B3LYP gives AlAgS₂ (P3m1) (remark: doubtful: the step to a band edge, which was taken from another method's bands, may not hold here) a calculated max. energy gap near E_F of 3.310 eV and a calculated electronic gap between occupied and empty levels of 3.310 eV. Experimentally, AlAgS2 (chalcopyrite, I-42d) has a band gap of 3.13 eV.
HSE06@PBE gives a sheet of In4Ga2Se5S a calculated max. energy gap near E_F of 2.513 eV and a calculated electronic gap between occupied and empty levels of 2.513 eV.
B3LYP gives B1 SrTe a calculated max. energy gap near E_F of 3.084 eV and a calculated electronic gap between occupied and empty levels of 3.084 eV. Measurements on it find a smallest direct gap of 3.6 eV (optical spectroscopy).
HSE06@PBE predicts that the neutral O vacancy (V_O) (site 2 of 2) in SiO₂ (P6₃22) (supercell size: 36 atoms) has a calculated max. energy gap near E_F of 6.805 eV and a calculated electronic gap between occupied and empty levels of 6.805 eV. In the lab, undoped SiO2 (quartz, P3121) shows a band gap of 9.0 eV (approximate).